[HISS+SOC] YPt₄CuGa₂ (P4/mmm): theoretical electronic band gap = 0.00 eV
[r²SCAN] ordered Ba₀.₂₅Ca₀.₇₅Te (P4/mmm), at 2 GPa: theoretical electronic band gap = 1.75 eV
[DD-RSH-CAM] LaMgAsO (P4/nmm): theoretical electronic band gap = 2.13 eV
[HSE06] ordered Sr₂Al₀.₅Ga₁.₅O₅ (Fmm2): theoretical electronic band gap = 3.68 eV
[r²SCAN] SnSi₂Ge₃ (P3m1), under biaxial strain of -1% in the (0001) plane: theoretical electronic band gap = 0.00 eV
[revPBE0] Sn2As2Te5 (P-3m1), -2% biaxial strain in the (0001) plane (remark: doubtful): theoretical electronic band gap = 0.81 eV
[GGA-PBEsol] Cu2CrBr6 (R-3), on the lattice of Cu2MoBr6: theoretical electronic band gap = 0.00 eV
[r²SCAN] cubic CaF₂, sheared by +2.25% between the [110] and [001] axes: theoretical electronic band gap = 8.03 eV [experiment: unstrained CaF2 (Fm-3m): optical gap 11.11 eV (single crystal, synchrotron normal-incidence reflectance)]